Calculated properties

LDA gives PtNiGeSi in Pmc2₁ a cell volume per atom of 13.8 Å^3/atom.
MACE-MPA-0 (machine-learned potential) predicts that InAlSe₃ in Cc has a Debye temperature Θ_D from the average sound velocity of 202.1 K.
SevenNet-l3i5 (machine-learned potential) predicts that B1 PbS has a cell volume per atom of 27.1 Å^3/atom. Experiment gives PbS (Fm-3m) a volume of 25.86 Å³/atom (120 K, diffraction).
r²SCAN predicts that a neutral vacancy on the Ti sublattice (V_Ti) in B2 TiZn in Pm-3m (32-atom cell, Zn-rich growth conditions) has a defect formation enthalpy ΔH_f of 1.57 eV.
r²SCAN predicts that MnFePtNi₅ in Immm has a DOS within ~0.4 eV of E_F of 0.524 states/eV per atom, a spin polarisation in the vicinity of the Fermi level of -38.64 % and a maximum local spin moment of 3.576 μB.
GGA-PBEsol predicts that the (10-10) surface of wurtzite HgTe in P63mc (12.0 Å film) has an E_vac − E_VBM of 4.88 eV. Measurements on HgTe (F-43m) find an ionisation energy of 5.5 eV (photoelectric threshold).
GGA-PBEsol predicts that the (0 0 1) facet of B20 FeSi (4.4-Å-thick slab) has a maximum local spin moment of 1.874 μB.
r²SCAN gives a neutral Cu vacancy in CuBS2 in I-42d (32-atom cell) an average outward movement of the atoms coordinating the defect site of -0.077 Å and a largest displacement magnitude among host-lattice atoms of 0.088 Å.
HSE06@PBE predicts that WO₃ in Cmcm has a calculated largest eigenvalue gap in the neighborhood of the Fermi level of 2.959 eV and a calculated energy of the lowest unoccupied state relative to the highest occupied state of 2.959 eV. In experiments on WO3 (phase not stated), the band gap is 2.8 eV (orthorhombic).
GGA-PBEsol predicts that the (0 1 0) facet of VW₂Si₆ in C2/m (4.5-Å-thick slab) has an electron work function of 4.56 eV.
PBE+D3(BJ) gives a neutral vacancy on the W sublattice (V_W) (site 3 of 3) in NbW₃S₄Se₄ in P3m1 (pure-element reservoirs, 36-atom supercell) a defect formation enthalpy ΔH_f of 5.31 eV.
LDA predicts that Sb substituting for Te (site 3 of 3) in Mo2STe3 in P3m1 (8.33% Sb) (remark: doubtful) has a net magnetic moment of the simulation cell (spin only) of 0.342 μB and a maximum local spin moment of 0.049 μB.
GGA-PBEsol gives Ni₃In₂Sb₂ in Cm a DOS within ~0.4 eV of E_F of 0.485 states/eV per atom.
PET-OMAD-S+D3(BJ) (machine-learned potential) predicts that the (110) surface of zinc-blende ZnS in F-43m (5.8 Å film) has a surface energy σ of 0.83 J/m².
rev-vdW-DF2 gives the (1 0 0) facet of Pd₂GeSi in Pmn2₁ (6.9-Å-thick slab) (remark: doubtful: it includes the strain energy of another functional's geometry) a surface energy σ of 1.42 J/m².
GGA-PBE predicts that antifluorite Mg₂Pb has a DOS within ~0.4 eV of E_F of 0.156 states/eV per atom.